First-principles data

InAlPAs (space group P3m1), (0001) biaxial strain, ε = +1.2% by DFT-PBEsol → volume 24.5 Å³ per atom
SnSi2 (space group P3m1) by DFT-PBE → volume 25.3 Å³ per atom
ordered Nb0.25Ta0.75 (space group P4/mmm) by DFT-r2SCAN → volume 18.1 Å³ per atom
rock-salt NaBr (space group Fm-3m) by MACE-MPA-0 (machine-learned potential) → volume 27.6 Å³ per atom; vs experimental value: volume = 26.65 Å³/atom (305 K, diffraction)
TlBiSe2 (space group C2/m) by DFT-PBEsol → volume 28.8 Å³ per atom
WC-type NbN, under 1.5 GPa by DFT-PBE → volume 10.9 Å³ per atom; vs experimental value: NbN (P-6m2) at ambient pressure: volume = 10.44 Å³/atom (diffraction)
ordered Sc0.5Ga0.5N (space group R-3m), (0001) biaxial strain, ε = +0.5% by DFT-PBEsol → volume 10.3 Å³ per atom
CdO (space group Fm-3m), at 8 GPa by DFT-PBEsol → volume 12.3 Å³ per atom; vs experimental value: CdO (Fm-3m) at ambient pressure: volume = 12.95 Å³/atom (diffraction)
zinc-blende CdTe (space group F-43m), uniaxial strain ∥ [001]: +3% by DFT-r2SCAN → volume 35.5 Å³ per atom; vs experimental value: unstrained CdTe (F-43m): volume = 34.01 Å³/atom (diffraction)
2H delafossite CuGaO2 by AM05 → volume 11.1 Å³ per atom; vs experimental value: CuGaO2 (R-3m): volume = 11.32 Å³/atom (diffraction)
RbKTe (space group F-43m) by DFT (LDA) → volume 45.1 Å³ per atom
cubic Laves phase ZrZn2, uniaxial strain ∥ [001]: -1% by DFT (LDA) → volume 15.5 Å³ per atom; vs experimental value: unstrained ZrZn2 (Fd-3m): volume = 16.86 Å³/atom (diffraction)